With MACE-MPA-0 (machine-learned potential), we obtain for Al4Fe5Cr in #123 (remark: without LO-TO splitting) a highest zone-center phonon of 297 cm⁻¹. With EAM (force field), we obtain for PdCo3Fe in #11 (remark: without LO-TO splitting) a highest zone-center phonon of 279 cm⁻¹. With DFT (PBEsol), we obtain for La6C2InSb in Fm-3m (remark: without LO-TO splitting) a highest zone-center phonon of 378 cm⁻¹. Calculations on NpSbSe in #129 with DFT (PBEsol) (remark: without LO-TO splitting) yield a highest zone-center phonon of 173 cm⁻¹. With PET-OMat-S (machine-learned potential), we obtain for TiZr2MoN2 in #38 (remark: without LO-TO splitting) a highest zone-center phonon of 589 cm⁻¹. With DFT (PBEsol), we obtain for RhYC in #131 (remark: without LO-TO splitting) a highest zone-center phonon of 793 cm⁻¹. Calculations on TiCu2MgTe4 in #121 with DFT (PBEsol) (remark: without LO-TO splitting) yield a highest zone-center phonon of 287 cm⁻¹. With PET-MAD-S 1.6+D3(BJ) (machine-learned potential), we obtain for Ag2ZnSnSTe3 in Cm (remark: without LO-TO splitting) a highest zone-center phonon of 284 cm⁻¹. Calculations on β-InSe in P63/mmc (at 1 GPa) with DFT-LDA (remark: without LO-TO splitting) yield a highest zone-center phonon of 239 cm⁻¹. In experiments on InSe (P63/mmc) at ambient pressure, the highest zone-centre phonon is 227 cm⁻¹ (micro-Raman at room temperature). With PET-MAD-S 1.6 (machine-learned potential), we obtain for Ga3Au4Zr2 in #12 (remark: without LO-TO splitting) a highest zone-center phonon of 210 cm⁻¹. With r²SCAN+D3(BJ), we obtain for carbon dioxide in #60 (P = 3 GPa) (remark: without LO-TO splitting) a highest zone-center phonon of 2418 cm⁻¹. When CO2 (alpha-CO2 (cubic), Pa-3) is measured, the highest zone-centre phonon is 2344 cm⁻¹ (film, 65 K, infrared transmission spectroscopy). With r²SCAN+D3(BJ), we obtain for AlGaIn2Sb4 in #156 (remark: without LO-TO splitting) a highest zone-center phonon of 317 cm⁻¹. With optB88-vdW, we obtain for a sheet of Cs2O (remark: without LO-TO splitting) a highest zone-center phonon of 340 cm⁻¹. With PET-OMat-S (machine-learned potential), we obtain for Fe3NiS6 in R-3 (remark: without LO-TO splitting) a highest zone-center phonon of 332 cm⁻¹. Calculations on Ti2Si2CrC5 in #156 with PET-OMat-S (machine-learned potential) (remark: without LO-TO splitting) yield a highest zone-center phonon of 761 cm⁻¹. Calculations on Li2PtBr6 in Fm-3m with SevenNet-0+D3(BJ) (machine-learned potential) (remark: without LO-TO splitting) yield a highest zone-center phonon of 233 cm⁻¹.